Calculated properties

compound; space group; system; method; remark; calculated energy band gap [eV]; experiment
trigonal SnZn5S6; P3m1, No. 156; -; PBE0; -; 1.84; -
monoclinic Y2CdZrO6; P2_1/c, No. 14; -1.5% strain applied along the [100] axis; DFT (PBE); -; 2.10; -
trigonal SnO2; P3_221, No. 154; -; HSE06@PBE; -; 3.28; SnO2 (P42/mnm): band gap 3.5 eV (n-type electrode)
trigonal Mo2SSe2Te; P3m1, No. 156; under 2 GPa pressure; PBE0; -; 1.46; -
Hf2Zr3S7Se3; P3m1; +3% biaxial strain in the (0001) plane; HSE06@PBE; -; 1.68; -
tetragonal ReFePdNi5; P4/mmm, No. 123; -; PW91; -; 0.00; -
tetragonal HfZrGe2O8; I-4, No. 82; (001) in-plane biaxial strain of -3%, no out-of-plane cell relaxation; r2SCAN meta-GGA; -; 5.05; -
hexagonal SiGe; P-6m2, No. 187; -; WC; -; 0.00; Si0.5Ge0.5 (alloy, amorphous): optical gap 1.43 eV (film, hydrogenated a-Si,Ge:H, about 50 at.% Ge, magnetron sputtered, Tauc plot)
hexagonal HfSiC2; P6_3mc, No. 186; biaxially strained by +0.8% in the (0001) plane; HSE06 hybrid DFT; -; 1.94; -
triclinic SnGeSi2O8; P1, No. 1; -; HSE06@PBE; -; 4.82; -
orthorhombic Ti2NbVO8; Immm, No. 71; biaxially strained by -2.4% in the (010) plane; SCAN; -; 0.15; -
MgZn2Te3; P3m1; +0.8% biaxial strain in the (11-20) plane; HSE06@PBE; -; 2.03; -
orthorhombic HfSnSe4; Cmmm, No. 65; -; rSCAN; -; 0.00; -
orthorhombic W2MoO9; Cmmm, No. 65; -; DFT (PBEsol); -; 0.19; -
orthorhombic Al2NP; Ima2, No. 46; -; r2SCAN+D3(BJ); -; 0.00; -
B1 YSe; -; under 3 GPa pressure; r2SCAN meta-GGA; -; 0.00; YSe (Fm-3m) at ambient pressure: band gap 0 eV (a metal, no gap)
trigonal GaAlNAs; P3m1, No. 156; -; rSCAN; -; 0.00; -
thiospinel CuTi2S4; -; biaxially strained by -1% in the (001) plane; r2SCAN meta-GGA; -; 0.00; unstrained CuTi2S4 (Fd-3m): band gap 0 eV (a metal, no gap)
rhombohedral LiAsF6; R-3, No. 148; shear strain of +3.38% between the [11-20] and [1-100] directions; GW (G0W0 from PBE); -; 9.98; -
chalcopyrite CuGaSe2; -; biaxially strained by -0.8% in the (001) plane; DFT-LDA; doubtful: the gap is so narrow that the bands may be crossed or inverted; 0.13; unstrained CuGaSe2 (chalcopyrite, I-42d): band gap 1.68 eV (300 K)
OsTe2; Pa-3; -; LAK; -; 0.28; -
tetragonal SnSiC2; P-4m2, No. 115; -; DFT (PBEsol); -; 1.05; -
YScB2O6; R-3; +3% biaxial strain in the (0001) plane; HSE03; -; 6.05; -
Al2Sn2O7; C2/m; -; r2SCAN meta-GGA; -; 2.39; -